* InAl2PAs2 (Imm2), (100) surface, 8.2 Å film: HSE06@PBE calculated bandgap 1.92 eV
* TiVSi<sub>4</sub> (Amm2): PBEsol V/N 13.4 Å³ per atom
* MgCoO<sub>2</sub> (100) surface (Pmn2<sub>1</sub>), 4.9-Å-thick slab: PBE0 (remark: not the ground state) calculated bandgap 3.57 eV
* Mg<sub>2</sub>SSe (110) surface (P4/mmm), 5.3-Å-thick slab: LDA (remark: doubtful: it includes the strain energy of another functional's geometry) E<sub>surf</sub> 0.52 J/m^2
* NaCu<sub>4</sub>SO<sub>3</sub> (P3m1): SCAN electronic density of states near the Fermi level (within about 0.4 eV) 0.352 states/eV per atom
* ScGaAl<sub>2</sub>O<sub>6</sub> (R3), neutral V<sub>Al</sub> (site 1 of 2), 40-site supercell: r²SCAN avg. 1NN radial relaxation around the defect (+ outward, − inward) 0.180 Å, largest displacement of a host atom 0.263 Å
* InGaSc6N8 (Fmm2): PBE hole effective mass (harmonic mean over directions) 0.397 m₀, ΔH<sub>mix</sub> relative to GaSc<sub>3</sub>N<sub>4</sub> (Pmm2) and InSc<sub>3</sub>N<sub>4</sub> (Pmm2) -2.551 meV/atom
* Ti<sub>2</sub>CN (10-10) surface (P-3m1), 5.2-Å-thick slab: PBE E<sub>surf</sub> 2.30 J/m^2
* GeBrI (P3m1), neutral V<sub>I</sub>, 27-site supercell: r²SCAN calculated largest energy gap near the Fermi level 1.118 eV, calculated E<sub>gap</sub> (HOMO-LUMO) 0.166 eV
* Ba<sub>2</sub>CuO<sub>2</sub>Te (P4/mmm), neutral V<sub>Ba</sub>, 24-site supercell: PBE electronic density of states near the Fermi level (within about 0.4 eV) 0.463 states/eV per atom
* Ga<sub>3</sub>NPAs (P3m1), Sn<sub>As</sub>, 1 out of 4: PBEsol energy of substitution 1.43 eV
* Cu (copper), (111) surface plane, 12.3-Å-thick slab: r²SCAN electronic density of states near the Fermi level (within about 0.2 eV) 0.294 states/eV per atom
* CoPtSi<sub>2</sub> (Pmc2<sub>1</sub>): PBEsol (remark: without LO-TO splitting) top zone-centre optical mode 439 1/cm
* dhcp cobalt (0001) surface (P6<sub>3</sub>/mmc), 18.2-Å-thick slab: LDA E<sub>vac</sub> − E<sub>F</sub> 4.99 eV; vs experiment: Co (hcp, P63/mmc): work function = 5.1 eV ((0001) face, 300 K, photoemission)
* HfZrN<sub>2</sub> (11-20) surface (P-6m2), 9.4-Å-thick slab: RPBE electronic density of states near the Fermi level (within about 0.2 eV) 0.505 states/eV per atom
* Zr<sub>3</sub>O (R-3c), P<sub>O</sub>, 1 out of 8: PBEsol (remark: doubtful: it includes the strain energy of another functional's geometry) energy of substitution 3.98 eV
* Rb<sub>2</sub>PdC<sub>2</sub> (11-20) surface (P-3m1), 5.3-Å-thick slab: PBEsol E<sub>vac</sub> − E<sub>VBM</sub> 1.63 eV
* hexagonal sodium antimonide (0001) surface (P6<sub>3</sub>/mmc), 14.3-Å-thick slab: HSE06@PBE E<sub>vac</sub> − E<sub>VBM</sub> 3.15 eV; vs experiment: Na3Sb (P63/mmc): ionisation energy = 3.1 eV (film, photoelectric threshold energy, photoemission threshold)
* HfZr<sub>3</sub> (0001) surface (P6<sub>3</sub>/mmc), 10.2-Å-thick slab: PBEsol E<sub>surf</sub> 1.81 J/m^2
* Sc<sub>2</sub>GaN<sub>3</sub> (100) surface (Cmc2<sub>1</sub>), 5.4-Å-thick slab: PBEsol E<sub>surf</sub> 1.59 J/m^2
* HfZrO<sub>4</sub> (HZO) (Pmmn): PBE V/N 11.4 Å³ per atom
* MgGeN<sub>2</sub> (magnesium germanium nitride) (P3m1), (11-20) surface plane, 8.1-Å-thick slab: PBE CBM depth below vacuum 4.17 eV
* Hf3S4Se2 (Cm), sheet, 1 layer: PBE (remark: doubtful) average electron effective mass 0.38 m₀
* RuCoNiGe<sub>6</sub> (11-20) surface (P3m1), 4.1-Å-thick slab: PBE E<sub>surf</sub> 0.92 J/m^2
* stumpflite (PtSb), (10-10) surface plane, 14.6-Å-thick slab: PBE E<sub>surf</sub> 0.56 J/m^2
* GaAl<sub>2</sub>N<sub>3</sub> (Cmc2<sub>1</sub>), In<sub>Ga</sub>, 1 out of 4: PBE energy of substitution 1.70 eV
* pyrite palladium diselenide: LDA V/N 18.9 Å³ per atom; vs experiment: PdSe2 (Pbca): volume = 21.20 Å³/atom (diffraction)
* BeZnCdTe<sub>3</sub> (Cc): PBEsol crystallographic density D<sub>x</sub> 5.710 g/cm3, mean nearest-neighbour (NN) spacing 2.526 Å, length of lattice vector a 7.424 Å, length of lattice vector b 12.81 Å, c-axis length 7.409 Å, conventional unit-cell parameter β 109.9 °
* Ir<sub>2</sub>RhCo<sub>9</sub> (P-62m): PET-OMat-S (machine-learned potential) transverse wave speed c<sub>T</sub> in a polycrystalline solid 3.030 km/s, Debye temperature derived from elastic moduli 438.6 K
* InGaSe2 (R3m), sheet, 1 layer: r²SCAN+D3(BJ) (remark: doubtful) E<sub>vac</sub> − E<sub>VBM</sub> 6.05 eV
* CoNiGeSi (100) surface (P2<sub>1</sub>), 4.5-Å-thick slab: PBEsol mean nearest-neighbour (NN) spacing 2.254 Å, extent of the slab's atomic coordinates along the surface normal 3.603 Å, minimum atomic pair distance r<sub>min</sub> 2.205 Å
* NbPdSi (Pnma), (001) surface, 14.8 Å film: PBE (remark: doubtful: it includes the strain energy of another functional's geometry) E<sub>surf</sub> 2.17 J/m^2